Computed values

| compound | space group | system | experiment | method | result |
|---|---|---|---|---|---|
| rhombohedral dicalcium nitride | R-3m | - | plasma energy = 2.78 eV (Drude-Lorentz fit to reflectivity) | PBEsol | ρph(300 K) along the most conductive axis 7.57 μΩ·cm; ratio of the largest to the smallest principal resistivity 15.76; ρph(77 K) from Ziman's resistivity formula 0.98 μΩ·cm; phonon-limited (1/ρ)(dρ/dT) at T = 300 K 0.409 % per K; electron momentum relaxation time at 300 K (Drude model) 61.5 fs; Drude plasma frequency ωp from PBEsol 2.69 eV |
| orthorhombic Zn4Sb2Te3 | P222_1 | (210) facet | - | r2SCAN+rVV10 | E_surf 0.4 J/m² |